Computed values

| Formula | Symmetry | Method | Calculated E$_{g}$ [eV] | measured |
|---|---|---|---|---|
| MgSiO$_{2}$(OH)$_{2}$ | Pm | r²SCAN0 | 8.51 | - |
| Ag$_{3}$FeCl$_{6}$ | P2$_{1}$/c | r²SCAN+rVV10 | 0.66 | - |
| RbPbCl3 | Cmcm | HSE06 | 4.64 | - |
| K2H4Si3B2O12 | Fdd2 | HSE06 | 7.49 | - |
| BaTiS$_{3}$ | P6$_{3}$mc | HSE06 | 0.74 | BaTiS3 (quasi-1D hexagonal, P63cm): band gap 0.28 eV (optical absorption) |
| Ba$_{4}$Sb$_{2}$O$_{9}$ | P6$_{3}$/mmc | r2SCAN | 3.74 | - |
| antifluorite Na$_{2}$Se | - | HSE06 | 3.00 | - |
| MgZrFe4 | F-43m | r2SCAN | 0.00 | - |